{"compound": "zirconium platinum sulfide ZrPtS4", "space_group": "P2/m, monoclinic", "method": "PBE0@PBE", "calculated band-gap energy [eV]": 1.79}
{"compound": "Cd2Zn3SeTe4", "space_group": "R3m, rhombohedral", "system": "at 1.5 GPa", "method": "SCAN", "calculated band-gap energy [eV]": 0.90}
{"compound": "W2SeTe3", "space_group": "P3m1, trigonal", "method": "rev-vdW-DF2", "calculated band-gap energy [eV]": 0.67}
{"compound": "LiPdGa2 intermetallic", "space_group": "Fm-3m, cubic", "system": "(001) biaxial strain, ε_∥ = +2.4%, ε_⊥ = 0", "method": "r2SCAN meta-GGA", "calculated band-gap energy [eV]": 0.00}
{"compound": "LiHS (lithium hydrogen sulfide)", "space_group": "Ama2, orthorhombic", "method": "HSE06@PBE", "calculated band-gap energy [eV]": 4.59}
{"compound": "platinum palladium nickel silicide PtPdNi2Si4", "space_group": "Pm, monoclinic", "system": "(010) biaxial strain, ε = -2%", "method": "PW91", "calculated band-gap energy [eV]": 0.00}
{"compound": "platinum palladium nickel silicide Pt5Pd2NiSi8", "space_group": "Pm, monoclinic", "system": "ε_[010] = -1.2%, uniaxial", "method": "DFT (PBEsol)", "calculated band-gap energy [eV]": 0.00}
{"compound": "wurtzite zinc sulphide", "system": "+3.6% shear, axes [11-20] and [1-100]", "measured": "unstrained ZnS (2H, P63mc): band gap 3.91 eV (2 K, gap at Gamma)", "method": "GW (G₀W₀@PBE)", "calculated band-gap energy [eV]": 3.13}
{"compound": "yttrium lutetium nickel antimonide YLu3Ni4Sb4", "space_group": "P-43m, cubic", "system": "at 6 GPa", "method": "optB88-vdW", "calculated band-gap energy [eV]": 0.30}
{"compound": "GaSc3SeTe5", "system": "2D sheet", "method": "DFT-LDA", "calculated band-gap energy [eV]": 0.00}
{"compound": "sodium silver telluride NaAgTe", "space_group": "P4/nmm, tetragonal", "method": "DFT (PBEsol)", "calculated band-gap energy [eV]": 0.33}
{"compound": "ScInGa2O6", "space_group": "P3m1", "method": "GW (G₀W₀@PBE)", "calculated band-gap energy [eV]": 3.35}
{"compound": "potassium magnesium bismuth hydride KMgBiH6", "space_group": "P3m1, trigonal", "method": "r2SCAN meta-GGA", "calculated band-gap energy [eV]": 2.84}
{"compound": "hexagonal germania", "measured": "band gap 6.6 eV (hexagonal, quartz type)", "method": "HSE06@PBE", "calculated band-gap energy [eV]": 5.29}
{"compound": "indium aluminum nitride In3AlN4", "space_group": "C2/m, monoclinic", "method": "WC", "calculated band-gap energy [eV]": 0.66}
{"compound": "WS2", "space_group": "P63/mmc", "system": "+3% biaxial strain in the (0001) plane", "measured": "unstrained WS2 (P63/mmc): band gap 1.4 eV (bulk, indirect)", "method": "HSE06 hybrid DFT", "calculated band-gap energy [eV]": 1.16}
{"compound": "Ta3Ag intermetallic", "space_group": "P2/m, monoclinic", "method": "r2SCAN meta-GGA", "calculated band-gap energy [eV]": 0.00}
{"compound": "V3CN2", "space_group": "R32, rhombohedral", "method": "DFT-LDA", "calculated band-gap energy [eV]": 0.00}
{"compound": "thortveitite-type magnesium pyroarsenate", "space_group": "C2/m, monoclinic", "system": "(010) biaxial strain, ε = +3%", "method": "PBE0@PBE", "calculated band-gap energy [eV]": 5.60}
{"compound": "barium strontium titanium oxide Ba2SrTi3O9", "space_group": "Cm, monoclinic", "method": "HSE03", "calculated band-gap energy [eV]": 3.35}
{"compound": "ZrSe2 (zirconium diselenide)", "system": "2D sheet, uniaxial ΔL/L_0 = +6% along the in-plane direction orthogonal to a shortest lattice vector", "method": "DFT (PBE)", "calculated band-gap energy [eV]": 0.41}
{"compound": "indium gallium antimonide InGaSb2", "space_group": "P3m1, trigonal", "system": "ε_[0001] = -3%, uniaxial", "measured": "unstrained Ga0.5In0.5Sb (alloy, F-43m): band gap 0.34 eV", "method": "DFT (PBEsol)", "calculated band-gap energy [eV]": 0.00}
{"compound": "SiC (silicon carbide)", "space_group": "P63/mmc, hexagonal", "measured": "SiC (α, P63mc): band gap 2.9 eV (indirect, approximate)", "method": "GFN1-xTB (tight binding)", "calculated band-gap energy [eV]": 2.01}
{"compound": "AlB5N6", "space_group": "Amm2, orthorhombic", "method": "HSE03", "calculated band-gap energy [eV]": 3.52}
{"compound": "Bi3AsSeSTe4", "system": "2D sheet", "method": "GLLB-SC", "calculated band-gap energy [eV]": 1.44}
{"compound": "zinc-blende InP", "space_group": "F-43m", "measured": "band gap 1.35 eV (cubic (-43m))", "method": "GW (G₀W₀@PBE)", "calculated band-gap energy [eV]": 0.90}
{"compound": "Zn7S5Se2", "space_group": "I-4m2, tetragonal", "method": "LAK", "calculated band-gap energy [eV]": 2.89}
{"compound": "cubic titania", "space_group": "Fm-3m, cubic", "measured": "TiO2 (phase not stated): band gap 3.0 eV (bulk)", "method": "r2SCAN meta-GGA", "calculated band-gap energy [eV]": 1.55}
{"compound": "Ag2CuSn intermetallic", "space_group": "P3m1, trigonal", "system": "at 8 GPa", "method": "DFT (PBEsol)", "calculated band-gap energy [eV]": 0.00}
{"compound": "cubic LAO", "space_group": "Pm-3m, cubic", "measured": "LaAlO3 (R-3c): band gap 5.6 eV (single crystal, optical measurement)", "method": "PBE+D3", "calculated band-gap energy [eV]": 3.54}
{"compound": "L10 NiPt", "space_group": "P4/mmm, tetragonal", "measured": "Pt0.5Ni0.5 (alloy, disordered fcc, Fm-3m): band gap 0 eV (a metal, no gap)", "method": "RPBE", "calculated band-gap energy [eV]": 0.00}
{"compound": "BiTaO4 (bismuth tantalate)", "space_group": "I41/a, tetragonal", "system": "lattice fixed to that of BiVO4", "measured": "unstrained BiTaO4 (P-1): band gap 3.06 eV (powder, UV-vis diffuse reflectance)", "method": "WC", "calculated band-gap energy [eV]": 3.24}